Simulation summary

Within DFT-PBEsol, tetragonal AgHgO [P4/mmm] (at a pressure of 2.5 GPa) is found to have a lattice constant a of 3.456 Å, a lattice constant c of 4.243 Å, a density of 10.63 g/cm³, a mean distance to the nearest neighbour of 2.229 Å and a mean distance from the Hg site to its 4 nearest neighbours of 2.444 Å.
In experiments on CaLi2 (Fd-3m) at ambient pressure, a = 8.856 Å (diffraction). Within DFT-PBE, cubic CaLi2 [Fd-3m] (at a pressure of 1.5 GPa) is found to have a lattice constant a of 8.494 Å, a density of 1.170 g/cm³, a mean distance to the nearest neighbour of 3.176 Å and a mean distance from the Li site to its 6 nearest neighbours of 3.003 Å.
Measurements on SmS (Fm-3m) find a = 5.97 Å (rocksalt, semiconducting phase) and a density of 5.69 g/cm³. cubic samarium(II) sulfide [Fm-3m] was studied in DFT-PBEsol, where its lattice constant a equals 5.688 Å, its density equals 6.584 g/cm³ and its mean distance to the nearest neighbour equals 2.844 Å.
Within DFT-PBEsol, tetragonal Hf2NbTiO8 [P-42m] is found to have a lattice constant a of 5.029 Å.
Within DFT-PBEsol, orthorhombic AgCuO [Cmcm] ((100) biaxial strain, ε = -3%) is found to have a lattice constant a of 4.786 Å, a lattice constant b of 5.690 Å, a lattice constant c of 5.676 Å, a density of 8.054 g/cm³, a mean distance to the nearest neighbour of 1.967 Å and a shortest distance from O to its first shell of neighbours of 1.815 Å.
Within PBE+D3(BJ), orthorhombic AlB3N4 [Imm2] is found to have a lattice constant a of 2.638 Å, a lattice constant b of 13.25 Å, a lattice constant c of 4.705 Å, a density of 2.330 g/cm³, a mean distance to the nearest neighbour of 1.499 Å and a shortest distance from B to its first shell of neighbours of 1.366 Å.
Within PBE+U, tetragonal Mg2MnAs2O9 [I4cm] is found to have a lattice constant a of 9.120 Å and a lattice constant c of 9.812 Å.
Experimentally, unstrained AgGaSe2 (chalcopyrite, I-42d) has a = 5.98, c = 10.88 Å (298 K) and a density of 5.84 g/cm³ (X-ray). chalcopyrite AgGaSe2 [I-42d] (+1.5% biaxial strain in the (001) plane) was studied in DFT-PBEsol, where its lattice constant a equals 6.013 Å, its lattice constant c equals 10.90 Å, its density equals 5.655 g/cm³, its mean distance to the nearest neighbour equals 2.484 Å, its shortest distance from Ag to its first shell of neighbours equals 2.615 Å and its longest distance from Ag to its first shell of neighbours equals 2.615 Å.
In experiments on InSe (rhombohedral, R3m), the density is 5.53 g/cm³. Within PBE+D3(BJ), monoclinic InSe [C2/m] is found to have a lattice constant a of 11.89 Å, a lattice constant b of 4.141 Å, a lattice constant c of 4.504 Å, a density of 6.210 g/cm³, a mean distance to the nearest neighbour of 2.689 Å and a β of the conventional cell of 110.8 °.
Experimentally, unstrained GaSb (zincblende, F-43m) has a density of 5.614 g/cm³. Within DFT-PBEsol, 2H-gallium(III) antimonide ((0001) biaxial strain, ε = +2.4%) is found to have a lattice constant a of 4.411 Å, a lattice constant c of 7.021 Å, a density of 5.375 g/cm³, a mean distance to the nearest neighbour of 2.664 Å, a shortest distance from Sb to its first shell of neighbours of 2.664 Å and a longest distance from Sb to its first shell of neighbours of 2.684 Å.
Ta2Nb2VN5 [Imm2] (at 6 GPa) was studied in DFT-PBEsol, where its lattice constant a equals 3.030 Å, its lattice constant b equals 4.285 Å, its lattice constant c equals 15.40 Å, its density equals 11.11 g/cm³, its mean distance to the nearest neighbour equals 2.112 Å and its shortest distance from V to its first shell of neighbours equals 2.006 Å.
triclinic CsKCoF4 [P1] was studied in PBE+U, where its lattice constant a equals 5.981 Å, its lattice constant b equals 5.983 Å and its lattice constant c equals 14.87 Å.
Within DFT-PBEsol, rhombohedral Sn3GeTe3Se [R3m] ((0001) biaxial strain, ε = -1%) is found to have a lattice constant a of 8.569 Å, a lattice constant c of 10.99 Å, a density of 6.350 g/cm³, a mean distance to the nearest neighbour of 2.840 Å, a shortest distance from Sn to its first shell of neighbours of 2.839 Å and a longest distance from Sn to its first shell of neighbours of 3.325 Å.
monoclinic HfSnGe4Si2O16 [Cm] ((100) biaxial strain, ε = -2%) was studied in DFT-r2SCAN, where its lattice constant a equals 9.066 Å, its lattice constant b equals 5.702 Å, its lattice constant c equals 9.764 Å, its density equals 6.615 g/cm³, its mean distance to the nearest neighbour equals 1.842 Å and its shortest distance from Ge to its first shell of neighbours equals 1.859 Å.
Within DFT-r2SCAN, V6CN5 [P2/m] is found to have a lattice constant a of 5.036 Å, a lattice constant b of 2.903 Å, a lattice constant c of 7.147 Å, a density of 6.162 g/cm³, a mean distance to the nearest neighbour of 2.033 Å and a β of the conventional cell of 90.08 °.
In the lab, LaGaO3 (perovskite, Pnma) shows a density of 7.208 g/cm³ (from unit-cell volume). cubic lanthanum gallium oxide was studied in DFT-PBE, where its lattice constant a equals 3.916 Å, its density equals 7.095 g/cm³, its mean distance to the nearest neighbour equals 2.120 Å and its shortest distance from Ga to another atom equals 1.958 Å.